Computed values

Task: estimate the rev-vdW-DF2 result for ZnFeO2 (space group P4/mmm).
Answer: net magnetic moment μ 0.7 μ_B/atom

Task: estimate the GGA-PBE result for BaSrIrO<sub>4</sub> (space group I4mm, #107) (remark: doubtful).
Answer: net magnetic moment μ 0.0 μ_B/atom

Q: What does GGA-PBEsol give for SrMn<sub>2</sub>P<sub>2</sub> (space group P-3m1, #164)?
A: The net magnetic moment μ is 0.7 μ_B/atom.

Q: What does DFT-LDA give for Cu<sub>2</sub>ZnSnO<sub>4</sub> (space group P-3m1, #164) (P = 4 GPa)?
A: The net magnetic moment μ is 0.1 μ_B/atom.

Q: What does PBE+U give for EuLu<sub>2</sub>O<sub>4</sub> (space group Pnma, #62)?
A: The net magnetic moment μ is 1.0 μ_B/atom.
In the lab, it shows a saturation moment per atom of 1 μB (powder, in a saturating field, 1.8 K, SQUID magnetization to 5 T).

Task: estimate the DFT-LDA result for BaMoP<sub>2</sub>O<sub>8</sub> (space group C2/m, #12) (ε_[001] = +1%, uniaxial).
Answer: net magnetic moment μ 0.2 μ_B/atom

Q: What does GGA-PBE give for Fe2Ni5 (space group C2/m) (+4.5% biaxial strain in the (001) plane)?
A: The net magnetic moment μ is 1.2 μ_B/atom.

Task: estimate the DFT-LDA result for V<sub>2</sub>WMoS<sub>8</sub> (space group P-6m2, #187) (ε<sub>biax</sub> = -0.75% in the (0001) plane).
Answer: net magnetic moment μ 0.0 μ_B/atom

Q: What does GGA-PBEsol give for CoLaScO<sub>4</sub> (space group I4mm, #107)?
A: The net magnetic moment μ is 0.1 μ_B/atom.

Task: estimate the PBE+U result for Rb<sub>2</sub>MgCoF<sub>6</sub> (space group P4/mmm, #123).
Answer: net magnetic moment μ 0.0 μ_B/atom

Task: estimate the PBE+U result for Li3AuMn2O4 (space group Fddd).
Answer: net magnetic moment μ 0.0 μ_B/atom

Task: estimate the r²SCAN result for η-Fe<sub>2</sub>C (ε<sub>biax</sub> = +3% in the (100) plane).
Answer: net magnetic moment μ 1.3 μ_B/atom
When unstrained Fe2C (ε) is measured, the saturation moment per atom is 1.15 μB.

Task: estimate the GGA-PBE result for MnFeCoNi (space group Pmm2) (remark: not the ground state).
Answer: net magnetic moment μ 0.9 μ_B/atom
Experiment gives MnFeCoNi (fcc, Fm-3m) a saturation moment per atom of 0.19 μB (as-cast, not at 0 K).

Q: What does r²SCAN give for AgCuFeO<sub>2</sub> (space group Pnma, #62)?
A: The net magnetic moment μ is 0.0 μ_B/atom.

Q: What does r²SCAN give for Cu<sub>4</sub>CrF<sub>7</sub> (space group R3m, #160)?
A: The net magnetic moment μ is 0.0 μ_B/atom.

Q: What does HSE give for TiYSc<sub>2</sub>O<sub>6</sub> (space group R32, #155)?
A: The net magnetic moment μ is 0.1 μ_B/atom.

Q: What does r²SCAN give for FeCo<sub>2</sub>Ni (space group P4/mmm, #123)?
A: The net magnetic moment μ is 1.8 μ_B/atom.

Task: estimate the GGA-PBE result for MnCoPd<sub>2</sub> (space group Pmmm, #47) (ε = +1% along [001], all other strain components zero).
Answer: net magnetic moment μ 1.6 μ_B/atom

Task: estimate the r²SCAN result for VZrS<sub>2</sub>Se<sub>2</sub> (space group P3m1, #156) (in the unit cell of HfZrS<sub>2</sub>Se<sub>2</sub>).
Answer: net magnetic moment μ 0.2 μ_B/atom

Task: estimate the DFT-LDA result for a nanosheet of Ge<sub>2</sub>MoCrTe<sub>6</sub> (isotropic in-plane strain of +2%).
Answer: net magnetic moment μ 0.6 μ_B/atom

Task: estimate the AM05 result for TaMnGa<sub>2</sub> (space group Cmmm, #65).
Answer: net magnetic moment μ 0.7 μ_B/atom

Task: estimate the GGA-PBE result for CdMn<sub>3</sub>Te<sub>4</sub> (space group R3m, #160) (ε<sub>biax</sub> = +1.6% in the (0001) plane).
Answer: net magnetic moment μ 1.9 μ_B/atom

Q: What does DFT-LDA give for a nanosheet of CrSe<sub>2</sub> (uniaxial strain of +4% in the sheet plane, transverse to the shortest primitive vector, no Poisson relaxation)?
A: The net magnetic moment μ is 0.7 μ_B/atom.

Task: estimate the r²SCAN result for TiPd (space group Pm-3m) (on the lattice of HfPd) (remark: doubtful).
Answer: net magnetic moment μ 0.6 μ_B/atom

Task: estimate the PBE+U result for K2LiMn3F12 (space group C2/m).
Answer: net magnetic moment μ 0.2 μ_B/atom

Task: estimate the GGA-PBE result for Be<sub>12</sub>V (space group I4/mmm, #139).
Answer: net magnetic moment μ 0.0 μ_B/atom

Task: estimate the r²SCAN result for NaCuNiO<sub>2</sub> (space group Pnma, #62).
Answer: net magnetic moment μ 0.4 μ_B/atom

Task: estimate the GGA-PBE result for CoNiSi<sub>2</sub> (space group Pmm2, #25) (ε_[001] = -1.5%, uniaxial).
Answer: net magnetic moment μ 0.1 μ_B/atom

Q: What does AM05 give for La2RuAlO6 (space group I4/m)?
A: The net magnetic moment μ is 0.1 μ_B/atom.

Task: estimate the PBE+U result for Rb<sub>2</sub>VTe<sub>3</sub>O<sub>12</sub> (space group R-3m, #166).
Answer: net magnetic moment μ 0.1 μ_B/atom

Task: estimate the GGA-PBE result for HfMoWTiO<sub>8</sub> (space group Pmmm, #47) (ε<sub>biax</sub> = -1% in the (100) plane).
Answer: net magnetic moment μ 0.2 μ_B/atom

Task: estimate the r²SCAN result for 2H-BaMnO<sub>3</sub> (space group P6<sub>3</sub>/mmc, #194).
Answer: net magnetic moment μ 0.6 μ_B/atom